Computed values

Calculations on CaMnSi$_2$O$_6$ (space group R$\bar{3}$) (uniaxial strain ∥ [11$\bar{2}$0]: -3%, transverse dimensions constant) with LDA yield a magnetization M of 0.5 μB per atom.
Calculations on hafnium disulphide (HfS$_2$) (space group Fd$\bar{3}$m) with PET-MAD-S 1.6+D3(BJ) (machine-learned potential) yield a volume of 23 A^3/atom.
Calculations on Mg2PdNi (space group P4/mmm) with vdW-DF2 (remark: doubtful: it relaxed to a cell whose proportions differ from the given one's by over 8%) yield a softest optical mode frequency at q = 0 (negative if unstable) of 82.58 cm^-1.
With r2SCAN+rVV10, we obtain for BN (space group P-6m2) (+0.5% uniaxial strain along [0001]) a volume of 9 A^3/atom. Experimentally, unstrained BN (F-43m) has a volume of 5.91 Å³/atom (diffraction).
With GGA-PBEsol, we obtain for Ni2CuIn (space group P4/mmm) a heat of formation of -0.1 eV atom⁻¹.
Calculations on GaAsS4 (space group I-4) (at 3 GPa) with r2SCAN0 yield a computed minimum direct band gap of 4.103 eV.
Calculations on rocksalt tin monoselenide (space group Fm$\bar{3}$m) (uniaxial strain ∥ [111]: -4.5%, transverse dimensions constant) with GGA-PBEsol yield a softest optical mode frequency at q = 0 (negative if unstable) of 60.36 cm^-1.
Calculations on PtNi (space group R-3m) (+1% biaxial strain in the (11-20) plane) with GAM yield a magnetization M of 0.5 μB per atom. As measured, unstrained Ni0.5Pt0.5 (alloy, Fm-3m) has a saturation moment per atom of 0.22 μB (average moment per atom).